First-principles data

- SrMn2Sb2 (P-3m1), +2% biaxial strain in the (0001) plane, other dimensions held: SevenNet-l3i5 (machine-learned potential) (remark: not the ground state) strain energy per atom 5.430 meV per atom, mean biaxial stress (tension positive) 1.477 GPa
- intermetallic Sr2Ni2InSn5 (Amm2, #38): PBEsol density of states within about 0.4 eV of the Fermi energy 0.366 states/eV per atom, frequency of the highest optical mode at Γ in the computed cell 232.4 cm-1
- Rb2PbZnF6 (rubidium lead zinc fluoride) (Fm-3m, #225), at 5 GPa: r2SCAN average volume per atom 16.3 A^3/atom
- Rb2SrCd2O4 (rubidium strontium cadmium oxide) (C2/m, #12), on the lattice of Rb2BaCd2O4: HSE06 calculated E_gap 2.54 eV
- ZnTe (zinc telluride) (P3m1, #156): Stillinger-Weber (force field) lowest zone-center optical phonon frequency (negative if imaginary) 16.96 cm-1
- Y6AsPS4 (C2/m): PET-OMat-S (machine-learned potential) polycrystalline shear wave velocity 3.096 km/s, Debye temperature from elastic wave velocities 366.1 K
- intermetallic WIr2In (P4/mmm, #123): PBEsol formation energy per atom -0.21 eV atom⁻¹
- AlB2-type YB2: PBEsol bulk resistivity at room temperature 12.7 uOhm cm [observed: resistivity = 39 μΩ cm (300 K)]
- VReS3Se (P3m1), on the lattice of WReS3Se: r2SCAN+D3(BJ) ⟨dNN⟩ 2.388 Å, mean distance between the vanadium site and the 6 closest atoms 2.351 Å
- MgSe (magnesium selenide) (P42/mnm, #136): PBEsol lowest zone-center optical phonon frequency (negative if imaginary) 22.56 cm-1, direction-averaged lattice contribution to the thermal conductivity at 300 K 6.552 W/(m·K), basal-plane (⊥ c) lattice thermal conductivity at T = 300 K 5.930 W/(m·K), c-axis component of the lattice thermal conductivity tensor at 300 K 7.795 W/(m·K), mean phonon thermal conductivity κph at 300 K, excluding phonon-isotope scattering 6.765 W/(m·K)
- NaCdP (sodium cadmium phosphide) (P-6m2, #187): HSE03 calculated lowest direct bandgap 0.651 eV
- Ca2CN2Cl2 (C2/m, #12): PET-OMAD-S (machine-learned potential) (remark: without LO-TO splitting) highest phonon wavenumber at q = 0 (without LO–TO splitting) 2029 cm-1
- NaMoCl6 (sodium molybdenum chloride) (R-3, #148), +2% uniaxial strain along [0001]: r2SCAN a-axis length 6.312 Å, unit-cell parameter c 17.88 Å, mass per unit volume 2.678 g/cc, ⟨dNN⟩ 2.399 Å, shortest Cl–neighbor distance in the first coordination shell 2.338 Å, longest Cl–X distance (X = first-shell neighbor) 2.338 Å
- BaCdSn (P63mc): WC C33 35.10 GPa, C44 37.94 GPa, Hill-averaged Poisson ratio 0.241, polycrystalline longitudinal sound velocity 3.308 km/s, polycrystalline shear wave velocity 1.933 km/s, Debye temperature from elastic wave velocities 203.7 K
- ordered Mo0.5W0.5Rh3 (P-6m2, #187): PBEsol polycrystalline longitudinal sound velocity 6.219 km/s, polycrystalline shear wave velocity 3.397 km/s, Debye temperature from elastic wave velocities 470.0 K
- LaBiO4 (lanthanum bismuth oxide) (I41/a, #88): r2SCAN average electron effective mass 0.48 m_e
- K2Pb2S3 (C2/m): HSE06 calculated E_gap 1.90 eV
- Ba2RuTaO6 (barium ruthenium tantalum oxide) (Fm-3m, #225): r2SCAN average volume per atom 13.3 A^3/atom
- SiPdGe (P-62m, #189): r2SCAN average volume per atom 17.6 A^3/atom
- IrPTe (Pca21, #29): PBEsol formation energy per atom -0.55 eV atom⁻¹
- Cs2O (cesium oxide) (P-3m1, #164): r2SCAN+rVV10 (remark: without LO-TO splitting) highest phonon wavenumber at q = 0 (without LO–TO splitting) 294 cm-1
- TiN (P-6m2): LDA (remark: without LO-TO splitting) highest phonon wavenumber at q = 0 (without LO–TO splitting) 545 cm-1
- Ga3AlPAs3 (R3m), +1.2% biaxial strain in the (11-20) plane: PET-OMAD-S (machine-learned potential) (remark: without LO-TO splitting) highest phonon wavenumber at q = 0 (without LO–TO splitting) 361 cm-1
- Ca2ZnCd3Ga2Al2 (C2, #5), +0.75% shear strain between [001] and [010]: SevenNet-0 (machine-learned potential) (remark: without LO-TO splitting) highest phonon wavenumber at q = 0 (without LO–TO splitting) 242 cm-1
- Ge3STe5 (P3m1, #156): LDA calculated E_gap 0.00 eV
- ordered CdS0.25Te0.75 (P3m1, #156): LDA formation energy per atom -0.41 eV atom⁻¹
- SrRhP (strontium rhodium phosphide) (P63/mmc, #194): r2SCAN average volume per atom 21.5 A^3/atom
- intermetallic SrNiGa3 (I4mm, #107): SevenNet-l3i5 (machine-learned potential) (remark: without LO-TO splitting) highest phonon wavenumber at q = 0 (without LO–TO splitting) 219 cm-1
- NaLi2P (sodium lithium phosphide) (Fm-3m, #225): PET-OMat-S (machine-learned potential) average volume per atom 15.2 A^3/atom
- K2Li4BiSb (potassium lithium bismuth antimonide) (Pmm2, #25): HISS bulk modulus 17 GPa
- anti-ReO3 Cu3N, +2.25% biaxial strain in the (001) plane: HSE06 (remark: without LO-TO splitting) highest phonon wavenumber at q = 0 (without LO–TO splitting) 702 cm-1 [observed: Cu3N (cubic anti-ReO3, Pm-3m): highest zone-centre phonon = 629.1 cm⁻¹ (film, FTIR reflectivity and transmissivity)]
- intermetallic Nb3Mo3NiAl (Pmm2, #25): HSE06 density of states within about 0.2 eV of the Fermi energy 0.849 states/eV per atom